According to r2SCAN+U, ZnFe5O9 in P21/c has a calculated band-gap energy of 0.63 eV.
According to GGA-PBEsol, CdCu2GeO4 in I-42m, no. 121 has a formation enthalpy of -0.94 eV per atom.
According to r2SCAN+rVV10, a (100) slab of Y2S3 in Fddd, no. 70 has a valence band maximum below the vacuum level of 5.56 eV.
According to r2SCANh, Nb3NaO8 in P2_1/m, no. 11 has a magnetization M of 0.00 μB per atom.
According to r²SCAN, Au2TbLa2As4 in C2/m, no. 12 has a mass density of 8.35 g cm⁻³, an energy above the lowest-energy combination of other phases of 39 meV/atom and a DOS at EF of 0.27 per eV per atom.
According to r2SCANh, In8Ga24BiP31 in P1 has a calculated band gap with SOC of 1.97 eV, a mass density of 4.50 g cm⁻³ and an energy above the lowest-energy combination of other phases of 30 meV/atom.
At the r²SCAN level, a (0001) slab of Nb9Cr3S16 in P-3m1, no. 164 shows a r²SCAN adsorption energy E_ads of molecularly adsorbed CH4 of -0.43 eV.
According to r²SCAN, a (01-15) slab of Ga2Ni4Ge5 in R-3m, no. 166 (NM calculation) has a workfunction of 4.51 eV.
At the r²SCAN level, Sn8Zn15PtSi8P32 in P-4, no. 81 shows a mass density of 4.20 g cm⁻³, an energy above the lowest-energy combination of other phases of 40 meV/atom and an E_coh of 3.44 eV per atom.
At the r²SCAN level, GaZnCaSr2AsO4 in P4/nmm, no. 129 (gap: HSE06, wavelength: 589, thickness: 500) shows a calculated Kane energy parameter of the lowest vertical band-to-band transition of 0.62 eV.
According to r²SCAN, a (001) slab of VIrSr2O6 in I4/m, no. 87 has a r²SCAN adsorption energy E_ads of molecularly adsorbed CH4 of -0.28 eV.
At the HSE06 level, AlCa3LiAs2S2 in P2_1/c, no. 14 shows a calculated band-gap energy of 2.01 eV.
At the r²SCAN level, the (021) surface of Pt6B in C2/c shows a workfunction of 5.45 eV.
At the r2SCAN+rVV10 level, RbGdSi(CN2)4 in I-4 shows a formation enthalpy of -0.63 eV per atom.
At the r²SCAN level, a (101) slab of CaBe2Ge2-type Ni2LaAs2 (NM calculation) shows a surface formation energy of 1.11 J/m^2.
According to HSE06, as a correction to r2SCAN+rVV10, a (11-20) slab of ordered Cd0.8Zn0.2Te in R3m, no. 160 has a HSE06-calculated ionization energy (IE) of 5.61 eV and a HSE06 electron affinity of the most stable surface of 3.93 eV.
According to r²SCAN, TaAlCaO5 in P2_1/c, no. 14 has a high-frequency dielectric constant ε∞ of 3.66, a wavenumber of the lowest optical phonon at the Γ point of 19 cm⁻¹ and a highest zone-centre phonon wavenumber with the longitudinal-optical (LO) correction of 943 cm⁻¹.
At the r²SCAN level, LiB6C in Amm2, no. 38 shows a r2SCAN high-frequency relative permittivity of 7.11.
At the LDA level, ZnCu2Ca2SrSi3 in Cmcm, no. 63 shows a mean energy for a set of vacant lattice sites of 1.98 eV.
At the r²SCAN level, MgSiO3 orthopyroxene shows a bulk modulus K of 109 GPa. As measured, it has a bulk modulus of 107.8 GPa (295 K, Voigt-Reuss-Hill average of measured elastic constants).
According to r²SCAN, Al6RbSi2F27 in C2, no. 5 has a mean atomic volume of 11.3 Å³/atom.
According to r²SCAN, Nb4SnSrO12 in P-1, no. 2 has a shear elastic modulus of 54 GPa and a Young's modulus (Y) of 136 GPa.
At the r²SCAN level, TaScO4 in I4_1md, no. 109 (remark: without LO-TO splitting) shows a highest Γ-point phonon frequency of 846 cm⁻¹.
According to the study of doping limits (r2SCAN+rVV10, against HSE06's band edges), ordered Mg0.25Zn0.75Te in I-42m, no. 121 has an n-type doping limit below the conduction band minimum of 0.45 eV and a lowest Fermi level attainable by p-type doping, referenced to the VBM of -0.25 eV.